PbSrF4 in P4/nmm by PET-MAD-S 1.6+D3(BJ) (machine-learned potential) (remark: without LO-TO splitting) → highest Γ-point phonon frequency 450 cm⁻¹
SnCs2BrClI4 in I4mm, +1.5% biaxial strain parallel to (001) by MS2 (remark: doubtful) → hole conductivity effective mass (directional harmonic mean) 0.935 mₑ
Ni3CoB2 in Fmm2, +1.5% biaxial strain parallel to (001) by DFT-PBE → net magnetic moment μ 0.16 μ_B/atom
Ni4Pd4CoFe3 in Pmm2, +1.6% biaxial strain parallel to (001) by MACE-MPA-0 (machine-learned potential) → strain-induced change in total energy 4.727 meV/atom, mean in-plane stress σ∥ (positive = tensile) 3.537 GPa
In4YN5 in I4/mmm, using the YSc4N5 cell parameters by PET-OMat-S (machine-learned potential) (remark: without LO-TO splitting) → highest Γ-point phonon frequency 588 cm⁻¹
InP (indium monophosphide) in R-3m by GFN1-xTB (tight binding) → volume per atom 27.7 Å^3/atom [experiment: InP (F-43m): volume = 25.27 Å³/atom (diffraction)]
InY2BN4 in Cm by revPBE → electron band mass 0.40 mₑ
Al5GaN6 in P4/mmm by GW (G₀W₀@PBEsol) → computed band-gap energy 4.21 eV
ThCr2Si2-type Co2LaP2, spins antiparallel between neighbouring (001) planes by DFT-PBEsol → D_calc 6.834 g/cm³, average nearest-neighbor distance ⟨dNN⟩ 2.375 Å
AlSr3N3 in P63/m by PBE0@PBE → computed lowest direct bandgap 2.143 eV
Pt3Zn3SnSb in Pmm2, +1.5% biaxial strain in the (100) plane, other dimensions held by PET-MAD-S 1.6 (machine-learned potential) (remark: doubtful: it relaxed to a cell whose proportions differ from the given one's by over 8%) → strain-induced change in total energy 4.854 meV/atom, mean in-plane stress σ∥ (positive = tensile) 2.842 GPa
TiNiAl in Amm2, +3% uniaxial strain along [010] by DFT (LDA) → a-axis length 7.760 Å, unit-cell edge length b 5.075 Å, c lattice constant 8.204 Å, D_calc 5.491 g/cm³, average nearest-neighbor distance ⟨dNN⟩ 2.445 Å, minimum distance from Ni to its nearest neighbors 2.339 Å
ScGaO3 in R-3 by MACE-MPA-0 (machine-learned potential) → ΔEf -2.79 eV atom⁻¹
Ga5In3N4As4 in P3m1, -0.75% [1-100] uniaxial strain by PET-MAD-S 1.6 (machine-learned potential) → volume per atom 18.3 Å^3/atom
TaNbMo4 in F-43m by DFT (r2SCAN) (remark: doubtful: it includes the strain energy of another functional's geometry) → ΔEf 0.07 eV atom⁻¹
zinc-blende Si0.5Sn0.5 by GFN1-xTB (tight binding) → volume per atom 27.4 Å^3/atom